Simulation summary

Task: estimate the GW (G0W0@PBE) result for α-aluminium hydride (at p = 15 GPa).
Answer: theoretical Eg 4.6 eV
In experiments on AlH3 (R-3c) at ambient pressure, the optical gap is 3.72 eV (powder, UV-vis diffuse reflectance absorption edge).

Task: estimate the SevenNet-0 (machine-learned potential) result for WHfN (P3m1, #156).
Answer: volume per atom 14 Å³ per atom